K2Pd(CN)4 (P21/c): calculated and measured properties

Volume
- calculated, HSE06: 21.31 Å³/atom
- calculated, r2SCAN: 20.31 Å³/atom
- lab: 20.44 Å³/atom (diffraction)